At the PET-OMAD-S (machine-learned potential) level, monoclinic tungstic oxide in P2<sub>1</sub>/c, No. 14 (+2% [100] uniaxial strain, lateral dimensions fixed) shows an E<sub>strained</sub> − E<sub>unstrained</sub> of 3.353 meV atom⁻¹ and an applied uniaxial stress (σ > 0 for tension) of 2.202 GPa.
According to r²SCAN, NaLaHfNbO<sub>6</sub> in F-43m, No. 216 has a crystallographic density D<sub>x</sub> of 6.670 g/cm^3, an average nearest-neighbor distance of 2.172 Å, a cell parameter a of 8.078 Å and a mean Nb-site bond distance (CN = 6) of 1.995 Å.
At the GGA-PBEsol level, B2 ruthenium monoaluminide in Pm-3m, No. 221 shows an elastic constant C<sub>44</sub> of 136.9 GPa, a Voigt-Reuss-Hill Poisson ratio ν<sub>VRH</sub> of 0.277, a longitudinal wave speed c<sub>L</sub> in a polycrystal of 6.819 km/s, a transverse acoustic velocity v<sub>T</sub> in polycrystalline form of 3.789 km/s and a Debye temperature (elastic) of 531.7 K. In the lab, it shows a Poisson's ratio of 0.28 (polycrystal, experimental column of Table 8).
According to GGA-PBE, PtGe<sub>4</sub> in P4/nbm, No. 125 (remark: doubtful) has an electronic density of states near the Fermi level (within about 0.2 eV) of 0.395 states/eV per atom.
At the PET-MAD-S 1.6+D3(BJ) (machine-learned potential) level, ordered Ga<sub>0.25</sub>Al<sub>0.75</sub>P<sub>0.75</sub>As<sub>0.25</sub> in Cm, No. 8 (+2% (001) biaxial strain) shows an E<sub>strained</sub> − E<sub>unstrained</sub> of 7.116 meV atom⁻¹ and an average in-plane stress (σ<sub>xx</sub> + σ<sub>yy</sub>)/2 (tensile > 0) of 2.694 GPa.
According to r²SCAN, α-cristobalite silicon(IV) oxide in P4<sub>1</sub>2<sub>1</sub>2, No. 92 has a formation enthalpy of -3.01 eV per atom. In experiments on SiO2 (P41212), the formation enthalpy is -904.55 kJ/mol (low cristobalite (α), 298 K).
According to AM05, BeCd2HgTe4 in Pm (-1.5% biaxial strain in the (010) plane) has a m<sub>h</sub>* (harmonic average over directions) of 0.174 m0.
At the GGA-PBE level, osbornite (titanium(III) nitride) shows an electronic density of states near the Fermi level (within about 0.2 eV) of 0.426 states/eV per atom, an average Fermi velocity of 7.008 10⁵ m/s, an isotropic shear modulus μ (Hill approximation) of 186.4 GPa, a VRH-averaged elastic modulus E of 457.4 GPa, an elastic constant C<sub>11</sub> of 582.9 GPa and an elastic constant C<sub>12</sub> of 127.7 GPa. Experiment gives TiN (Fm-3m) a shear modulus of 192 GPa (cubic), a Young's modulus of 350 GPa, a C11 of 625 GPa (cubic) and a C12 of 165 GPa (cubic).
According to LDA (VWN), wurtzite ZnSe in P63mc (remark: doubtful: it includes the strain energy of another functional's geometry) has a relative energy vs. the sphalerite-type polymorph of 5.11 meV atom⁻¹.
According to GGA-PBE, a 2D sheet of MoSTe has an average nearest-neighbor distance of 2.535 Å, an out-of-plane distance between the outermost atoms of 3.482 Å, a cell parameter a of 3.317 Å and a mean Mo-site bond distance (CN = 3) of 2.414 Å.
At the GGA-PBEsol level, fcc hafnium metal shows an elastic constant C<sub>44</sub> of 66.37 GPa, an intraband plasma frequency ω<sub>p</sub> (isotropic average) of 6.653 eV, a bulk resistivity × MFP, directional mean of 5.867 10⁻¹⁶ Ω m², a Voigt-Reuss-Hill Poisson ratio ν<sub>VRH</sub> of 0.311, a longitudinal wave speed c<sub>L</sub> in a polycrystal of 3.539 km/s and a transverse acoustic velocity v<sub>T</sub> in polycrystalline form of 1.855 km/s. Experiment gives Hf (P63/mmc) a Poisson's ratio of 0.26 (293 K). Experiment gives Hf (hcp, P63/mmc) a longitudinal speed of sound of 3671 m/s (293 K) and a transverse speed of sound of 2000 m/s.
At the SevenNet-l3i5 (machine-learned potential) level, Ta<sub>2</sub>NbN<sub>3</sub> in R32, No. 155 (-1.6% (10-10) biaxial strain) (remark: without LO-TO splitting) shows a highest-frequency Γ mode without LO–TO splitting of 597 cm⁻¹.
At the r²SCAN level, Pb<sub>3</sub>ZrNb<sub>2</sub>O<sub>9</sub> in Cmmm, No. 65 (+2.4% (001) biaxial strain) shows a cell parameter a of 5.947 Å, a lattice parameter b of 17.72 Å, a unit-cell parameter c of 4.033 Å, a crystallographic density D<sub>x</sub> of 8.149 g/cm^3, an average nearest-neighbor distance of 2.214 Å and a distance from zirconium to the closest atom in its first coordination shell of 2.016 Å.
At the PET-OMAD-S (machine-learned potential) level, WC-type tungsten mononitride (under biaxial strain of -2.25% in the (0001) plane, other dimensions fixed) shows a wavenumber of the lowest-lying optical phonon at the Brillouin zone centre (negative if imaginary) of 505.0 cm⁻¹.
According to HSE06@PBE, ordered GaP<sub>0.5</sub>As<sub>0.25</sub>Sb<sub>0.25</sub> in I-4, No. 82 (+1.6% (110) biaxial strain) has a calculated electronic band gap of 1.22 eV.
At the GGA-PBEsol level, TaMoGeSi<sub>3</sub> in Amm2, No. 38 (+1.5% (001) biaxial strain) shows an electronic density of states near the Fermi level (within about 0.2 eV) of 0.267 states/eV per atom, an E<sub>strained</sub> − E<sub>unstrained</sub> of 8.205 meV atom⁻¹ and an average in-plane stress (σ<sub>xx</sub> + σ<sub>yy</sub>)/2 (tensile > 0) of 6.047 GPa.
According to SCAN, cupric sulfide in P4<sub>2</sub>/mmc, No. 131 (+3% (001) biaxial strain) has an electronic density of states near the Fermi level (within about 0.2 eV) of 0.382 states/eV per atom and an average Fermi velocity of 6.425 10⁵ m/s.
According to GGA-PBEsol, a 2D sheet of BiSbSTe<sub>2</sub> (isotropic in-plane strain of +4.5%) (remark: without LO-TO splitting) has a highest-frequency Γ mode without LO–TO splitting of 213 cm⁻¹.
At the GGA-PBEsol level, titanium orthosilicate in P2, No. 3 (uniaxial strain ε = -3.6% along [010]) shows an atomic volume of 16.0 Å^3/atom.
According to PW91, Be<sub>12</sub>Ni in I4/mmm, No. 139 (remark: doubtful: the average over energy may be far from the value at the Fermi level itself, and can even change the other way) has an electronic density of states near the Fermi level (within about 0.4 eV) of 0.168 states/eV per atom.
According to GGA-PBEsol, Cd2Zn2S3Se in P3m1 (+1% biaxial strain in the (0001) plane) has a cell parameter a of 4.022 Å, a unit-cell parameter c of 26.19 Å, a crystallographic density D<sub>x</sub> of 4.804 g/cm^3, an average nearest-neighbor distance of 2.406 Å, a distance from sulfur to the closest atom in its first coordination shell of 2.309 Å and a longest S bond length in the first coordination shell of 2.509 Å.
According to GGA-PBE, TlPb<sub>3</sub> in Fm-3m, No. 225 has an electronic density of states near the Fermi level (within about 0.2 eV) of 0.615 states/eV per atom.
At the PET-OMat-S (machine-learned potential) level, Ba<sub>3</sub>RhMn<sub>2</sub>O<sub>9</sub> in R3m, No. 160 shows an atomic volume of 13.9 Å^3/atom.
At the MACE-MPA-0 (machine-learned potential) level, Ge3N2P2 in Pm shows a formation enthalpy of 0.14 eV per atom.